First-principles data

LiNbO3 (space group R-3c) by DFT (PBEsol) -> lowest optical-branch frequency at the BZ center (negative for an imaginary mode) -355.2 cm^-1, direction-averaged optical dielectric constant 6.575, zero-frequency electronic refractive index (directional average) 2.564 [observed: LiNbO3 (R3c): electronic permittivity 4.5 (single crystal, at 1060 nm, square of refractive index at 1.06 um), refractive index 2.2 (at 1550 nm)]
BaTiO3 (barium metatitanate) (space group Amm2, No. 38) by DFT (PBE) -> lowest optical-branch frequency at the BZ center (negative for an imaginary mode) -50.25 cm^-1, direction-averaged optical dielectric constant 5.559, zero-frequency electronic refractive index (directional average) 2.358 [observed: refractive index 2.395 (orthorhombic, at 589 nm, least principal value); BaTiO3 (tetragonal perovskite, P4mm): electronic permittivity 5.3 (single crystal, ellipsometry)]
InTe (space group P63/mmc) by r2SCAN+rVV10 -> lowest optical-branch frequency at the BZ center (negative for an imaginary mode) 15.94 cm^-1
LuCrO3 (lutetium chromite) (space group Pnma, No. 62) by DFT (PBE) (remark: not the ground state) -> lowest optical-branch frequency at the BZ center (negative for an imaginary mode) 67.69 cm^-1
GeSi3 (space group P-4m2), -1.5% biaxial strain in the (100) plane by GFN1-xTB (tight binding) -> lowest optical-branch frequency at the BZ center (negative for an imaginary mode) 93.24 cm^-1
ordered AgTa0.5Nb0.5O3 (space group R-3, No. 148) by DFT (PBE) -> lowest optical-branch frequency at the BZ center (negative for an imaginary mode) -139.9 cm^-1
YAu4In (space group F-43m) by PET-OMat-S (machine-learned potential) -> lowest optical-branch frequency at the BZ center (negative for an imaginary mode) -37.69 cm^-1
AgCrO2 (silver chromium dioxide) (space group R-3m, No. 166), in the unit cell of NaCrO2 by r2SCAN meta-GGA -> lowest optical-branch frequency at the BZ center (negative for an imaginary mode) 82.26 cm^-1
MgBaGe (space group F-43m, No. 216) by vdW-DF-cx -> lowest optical-branch frequency at the BZ center (negative for an imaginary mode) 151.9 cm^-1
C (carbon) (space group R-3m, No. 166), (0001) biaxial strain, ε = -1.6% by DFT-LDA -> lowest optical-branch frequency at the BZ center (negative for an imaginary mode) 30.11 cm^-1
MgGeN2 (space group R3m) by DFT (PBEsol) -> lowest optical-branch frequency at the BZ center (negative for an imaginary mode) 150.5 cm^-1
AgAu3Pd (space group P3m1, No. 156) by PET-OMat-S (machine-learned potential) -> lowest optical-branch frequency at the BZ center (negative for an imaginary mode) 52.10 cm^-1